crystal	space group	case	functional	remark	result	experimental value
RuY3	Pnma, no. 62	-	PET-MAD-S 1.6 (machine-learned potential)	-	V/N 27 Å^3/atom	-
HfSe2	P4_2/nmc, no. 137	-	HSE06@PBE	-	calculated electronic band gap 1.0 eV	HfSe2 (P-3m1): band gap 1.1 eV
InGaO3	R-3	+1% biaxial strain in the (0001) plane	HSE06@PBE	-	calculated direct band gap 3.069 eV	unstrained InGaO3 (β-Ga2O3 type, C2/m): band gap 3.3 eV (approximate)
PdPt3GeSi3	Pm, no. 6	+1.5% isotropic strain within the (010) plane	PBE	-	DOS within ~0.2 eV of E_F 0.269 states/eV per atom; strain energy 4.463 meV atom⁻¹; avg. in-plane stress (+ = tension) 2.889 GPa	-
Sn4Cu3Au4Pd	C2/m, no. 12	-3.6% axial strain along [001] at fixed cross-section	LDA	doubtful	strain energy 13.85 meV atom⁻¹	-
FeF2	P4_2/mnm, no. 136	-	mBJ	-	largest local spin magnetic moment μ_spin 3.769 Bohr magnetons	ordered moment 4.05 μB (rutile, powder, for Fe, neutron diffraction)
GeSb2S4	-	2D sheet	revTPSS	doubtful	ionization potential (IP) 5.0 eV	-
WHfO5	C2, no. 5	+3.6% (100) biaxial strain, out-of-plane dimension fixed	MACE-MPA-0 (machine-learned potential)	-	strain energy 27.29 meV atom⁻¹; avg. in-plane stress (+ = tension) 8.689 GPa	-